(100)-oriented AlAu2Ca surface (Pnma, no. 62), thickness t = 7.5 Å by HSE -> computed Eg 0.0 eV
(10-11)-oriented cesium nonachlorodibismuthate surface (P321, no. 150), thickness t = 10.8 Å by PBEsol+D3 -> computed Eg 3.1 eV; vs experiment: Cs3Bi2Cl9 (Pnma): optical gap 3.28 eV (the energy of the exciton peak, at room temperature, by spectroscopic ellipsometry, on a single crystal)
Ga2Ti, (001) slab, ~12 Å thick by GGA-PBEsol -> computed Eg 0.0 eV
cadmium telluride (Pbca, no. 61) by HSE -> computed Eg 1.6 eV; vs experiment: CdTe (β, F-43m): band gap 1.44 eV (300 K)
(100)-oriented GaLa2NiSi2 surface (Imm2, no. 44), thickness t = 8.3 Å by HSE -> computed Eg 0.0 eV
Mo5Ni4Ru6Ta (Fmm2, no. 42) by HSE -> computed Eg 0.0 eV
Ir3Rh5Sn4 (Pm, no. 6) by HSE -> computed Eg 0.0 eV
(001)-oriented NSc2Sn2Ti2 surface (I4/mmm, no. 139), thickness t = 7.4 Å by r2SCAN+rVV10 -> computed Eg 0.0 eV
(11-20)-oriented CuSiY surface (P63/mmc, no. 194), thickness t = 10.2 Å by TASK -> computed Eg 0.0 eV
C6Hf6MoN2Ti (Imm2, no. 44) by TPSS -> computed Eg 0.0 eV
(001)-oriented Al6Rh5Ru surface (Immm, no. 71), thickness t = 12.6 Å by GGA-PBEsol -> computed Eg 0.0 eV
(100)-oriented CuLaPdSn2 surface (P4/nmm, no. 129), thickness t = 6.7 Å by rev-vdW-DF2 -> computed Eg 0.0 eV
(110)-oriented Cu4RuY5 surface (P4/mmm, no. 123), thickness t = 4.8 Å by HSE -> computed Eg 0.0 eV
Mg4HfAg5 (P4/mmm), (110) surface, 9.0 Å film by r²SCAN -> computed Eg 0.0 eV
GeNi3Si2, (001) slab, approximately 8 Å in thickness, {101}-oriented in the parent tetragonal frame, platinum in place of the outermost nickel by HSE12s -> computed Eg 0.0 eV
CuH2K (C2/m, no. 12) by HSE -> computed Eg 2.3 eV
(100)-oriented Ge4Mo2Si2W surface (Fmm2, no. 42), thickness t = 9.2 Å by HSE -> computed Eg 0.0 eV
(10-10)-oriented GaLaRh surface (P-62m, no. 189), thickness t = 12.3 Å by HSE -> computed Eg 0.0 eV
GeNbRu3Si2Ta2 (Amm2, no. 38) by AM05 -> computed Eg 0.0 eV
Al2S2Se (I41md, no. 109) by r2SCAN-L -> computed Eg 3.2 eV
(001)-oriented AsNaS2 surface (C2/c, no. 15), thickness t = 11.0 Å by rev-vdW-DF2 -> computed Eg 1.2 eV; vs experiment: bulk AsNaS2 (P21/c): band gap 2.23 eV
AgAuCu2In8 (I4/mmm) by HSE -> computed Eg 0.0 eV
AsYZr, (100) slab, approximately 8 Å thick, indexed in the ordered unit cell, with Er on the outermost Y sites by GGA-PBEsol -> computed Eg 0.0 eV
(100)-oriented Cd4MgO5 surface (I-4, no. 82), thickness t = 7.8 Å by HSE -> computed Eg 1.2 eV
(11-20)-oriented CuGaSr2 surface (R3m, no. 160), thickness t = 6.5 Å by HISS -> computed Eg 0.0 eV
CoNi4RhSi6 (I4/mmm, no. 139) by HSE -> computed Eg 0.0 eV
(110)-oriented Ag3Sc2 surface (I4/mmm, no. 139), thickness t = 4.9 Å by r²SCAN -> computed Eg 0.0 eV
ZnCd4S2Te3 (Cm) by HSE12 -> computed Eg 1.4 eV
Ga2HgV2Zn3 (Fmmm, no. 69) by HSE -> computed Eg 0.0 eV
Cu4Ti (Pnma, no. 62) by HSE -> computed Eg 0.0 eV
(110)-oriented AuGa2LaPt surface (P4/nmm, no. 129), thickness t = 6.6 Å by HSE -> computed Eg 0.0 eV
(001)-oriented PoSe3 surface (Im-3m, no. 229), thickness t = 14.7 Å by WC -> computed Eg 0.0 eV